Simulation summary

compound, symmetry, case, method, remark, result, observed
Cr5Te4, I4/m, -, DFT-PBEsol, -, net magnetic moment 0.01 μB/atom, -
Na2LiRhH6, P-3m1, -, DFT (LDA), -, volume 10.9 Å³/atom, -
copper(II) metaarsenite, P4_2/mbc, "(110) biaxial strain, ε_∥ = +1.5%, ε_⊥ = 0", r2SCAN+D3(BJ), -, mean distance to the nearest neighbour 1.814 Å; shortest distance from As to its first shell of neighbours 1.771 Å; longest distance from As to its first shell of neighbours 1.834 Å, -
Ba3SrTa2O9, P63/m, -, DFT (r2SCAN), -, volume 16.6 Å³/atom, volume 16.35 Å³/atom (diffraction)
ditin trisulfide, C2/m, -, DFT-PBEsol, -, reflectance at 589 nm 28.72 %; refractive index at 589 nm 3.093; extinction coefficient at 589 nm 0.777; refractive index at 193 nm 1.255; extinction coefficient at 193 nm 2.273, -
SbRhF6, R-3, -, DFT (r2SCAN), doubtful: it relaxed to a cell whose proportions differ from the given one's by over 8%, volume 14.4 Å³/atom, -
gallium orthoniobate, C2/m, -, DFT-PBEsol, -, volume 12.4 Å³/atom, GaNbO4 (C2): volume 12.59 Å³/atom (diffraction)
MgGa2Te4, P-42m, -, HSEsol, -, onset of strong absorption (10 per μm) 2.427 eV; reflectance at 589 nm 27.90 %; refractive index at 589 nm 3.210; extinction coefficient at 589 nm 0.293; refractive index at 193 nm 1.857; extinction coefficient at 193 nm 2.430, -
Mg2PtO4, Cmmm, -, DFT (r2SCAN), -, volume 11.0 Å³/atom, -
vanadium(II) oxide, R-3m, initial symmetry C2/m, N12, -, density of states within about 0.4 eV of the Fermi level 0.708 states/eV per atom; energy relative to the R-3m structure 1.37 meV/atom, -
A15 V3Pd, -, sheared by +3.38% between the [001] and [110] axes, DFT-PBEsol, -, density of states within about 0.2 eV of the Fermi level 1.584 states/eV per atom; energy relative to the unstrained cell 3.039 meV/atom; shear stress 2.243 GPa, -
LaNi4Sb2, R-3m, -, DFT (r2SCAN), -, formation energy -0.45 eV/atom, -
Ag7Pb3, C2/m, 10 GPa, DFT-PBEsol, -, volume 18.2 Å³/atom, -
MnCoPd2Ni2, P2/m, -, hybrid DFT (HSE06), -, density of states within about 0.2 eV of the Fermi level 0.217 states/eV per atom; spin polarisation near the Fermi level -13.23 %; largest spin moment on one atom 4.128 μB, -
WIr3Co2, C2/m, [001] axis strained uniaxially by -2.25%, MACE-MPA-0 (machine-learned potential), -, "energy relative to the unstrained cell 5.532 meV/atom; uniaxial stress, positive in tension -5.567 GPa", -
Hf6NiGa2, P-62m, -, PET-OMat-S (machine-learned potential), -, formation energy -0.39 eV/atom, -